| Compound | Symmetry | Theory | Ce(III) luminescence Stokes shift (est.) [eV] | Predicted full width at half maximum of each of the two Ce³⁺ emission sub-bands at 300 K [meV] |
|---|---|---|---|---|
| Sr2Al2SiO7 | #4 | an estimate of Ce³⁺'s light (r²SCAN+U ΔSCF and a learned potential's force constants) | 0.21 | 191 |
| strontium thiogallate | #70 | an estimate of Ce³⁺'s light (r²SCAN+U ΔSCF and a learned potential's force constants) | 0.12 | 136 |
| BaAl2Se4 | #66 | an estimate of Ce³⁺'s light (PBEsol ΔSCF and a learned potential's force constants) | 0.16 | 156 |
| Cs3LaI6 | #84 | an estimate of Ce³⁺'s light (r²SCAN+U ΔSCF and a learned potential's force constants) | 0.09 | 116 |
| Na3GdI3Br3 | #146 | an estimate of Ce³⁺'s light (r²SCAN+U ΔSCF and a learned potential's force constants) | 0.09 | 113 |
| Rb3GdBr6 | #15 | an estimate of Ce³⁺'s light (r²SCAN+U ΔSCF and a learned potential's force constants) | 0.14 | 142 |
| NaY(PO4)F | #12 | an estimate of Ce³⁺'s light (r²SCAN+U ΔSCF and a learned potential's force constants) | 0.11 | 142 |
| Ca2(O2)F2 | #12 | an estimate of Ce³⁺'s light (PBEsol ΔSCF and a learned potential's force constants) | 0.66 | 347 |